When HgO (mercury oxide) (space group #154) (under uniaxial strain of +2% in the [11-20] direction, other dimensions fixed) is calculated with r2SCAN+D3(BJ), the CBM effective mass is 2.05 m_0.
When Ag2CuAl5 (space group #65) (-1.5% biaxial strain parallel to (010)) is calculated with PET-MAD-S 1.6 (machine-learned potential), the volume is 15.3 Å3/atom.
When NO2 (nitrogen dioxide) (space group #2) is calculated with RS-DDH, the computed energy gap is 6.64 eV.
We ran DFT-r2SCAN on PtF2 (platinum difluoride) (space group #136) (in the NiF2 lattice) (remark: doubtful: a missing or small moment may come from starting with too little spin, or none) and found that its density of states N(E) averaged over approximately E_F ± 0.2 eV is 0.587 states/eV per atom.
We ran EAM (force field) on L12 TiCo3 and found that its volume is 12.6 Å3/atom. Experimentally, TiCo3 (Pm-3m) has a volume of 11.80 Å³/atom (diffraction).
When PdS2F6 (space group #2) is calculated with N12 (remark: doubtful: it includes the strain energy of another functional's geometry), the formation energy from the elements is -1.25 eV atom⁻¹.
We ran DFT-HSE06 on PbSnS2 (space group #38) (+2% biaxial strain parallel to (001)) (remark: doubtful: the k-points may have missed a band edge, or a crossing of bands) and found that its computed E_g^dir is 1.717 eV.
When KSbI4 (space group #12) is calculated with TASK, the m_h* (harmonic average over directions) is 0.734 m_0.
We ran DFT-PBEsol on NaB6C (space group Amm2) (+3% biaxial strain in the (001) plane) and found that its m_h* (harmonic average over directions) is 0.606 m_0, its E_strained − E_unstrained is 18.99 meV per atom and its mean in-plane stress σ_∥ (positive = tensile) is 12.19 GPa.
When Sr4SeTe3 (space group Cmmm) (-1.2% uniaxial strain along [100]) is calculated with MVS (remark: doubtful), the CBM effective mass is 0.36 m_0.
We ran r2SCAN+D4 on CsBe4Sb3 (space group P4/mmm) (on the lattice of CsBe4As3) and found that its density of states N(E) averaged over approximately E_F ± 0.2 eV is 0.051 states/eV per atom.
When Ge2SiN4 (space group Fd-3m) is calculated with DFT (LDA), the computed E_g^dir is 1.770 eV.